DFT results

According to r2SCAN, CeIr2Sn2 (P4/nmm) (remark: doubtful) has a volume of 21.6 Å³/atom. As measured, CeIr2Sn2 (P4/nmm) has a volume of 20.33 Å³/atom (diffraction).